Crystal & Space group & Case & Method & Remark & Highest-frequency Γ mode without LO–TO splitting [1/cm] & observed \\
\hline
wurtzite InN & P63mc & +1.5% shear strain between [11-20] and [0001] & r2SCAN+D3(BJ) & without LO-TO splitting & 581 & InN (F-43m): highest zone-centre phonon = 457 cm⁻¹ (film, Raman scattering) \\
cubic perovskite BaZrO3 & - & initial space group Amm2 & GGA-PBEsol & without LO-TO splitting & 502 & highest zone-centre phonon = 520 cm⁻¹ (cubic perovskite, ceramic, IR spectroscopy) \\
tetragonal TiSiC2 & P-4m2 & - & SevenNet-0 (machine-learned potential) & without LO-TO splitting & 675 & - \\
trigonal MoPt2Ni2Si4 & P3m1 & - & MACE-MPA-0 (machine-learned potential) & without LO-TO splitting & 353 & - \\
1T-TiTe2 & P-3m1 & -0.8% biaxial strain in the (0001) plane & rev-vdW-DF2 & without LO-TO splitting & 271 & - \\
trigonal BaAlSiH & P3m1 & biaxially strained by +3% in the (10-10) plane & PBEsol+D3(BJ) & without LO-TO splitting & 1251 & - \\
trigonal WMoN2 & P-3m1 & - & GGA-PBEsol & without LO-TO splitting & 633 & - \\
WC-type MoP & - & - & r²SCAN & without LO-TO splitting & 409 & highest zone-centre phonon = 409 cm⁻¹ (single crystal, Raman at room temperature) \\
tetragonal Li2IBr & P4/mmm & - & PET-OMat-S (machine-learned potential) & without LO-TO splitting & 242 & - \\
tetragonal Mn6ZnGeC2 & P4/mmm & - & PET-OMat-S (machine-learned potential) & without LO-TO splitting & 705 & - \\
monoclinic NbW2GeSi5 & Cm & - & PET-OMat-S (machine-learned potential) & without LO-TO splitting & 402 & - \\
half-Heusler TaFeSb & F-43m & biaxially strained by +0.5% in the (001) plane & GGA-PBEsol & without LO-TO splitting & 275 & - \\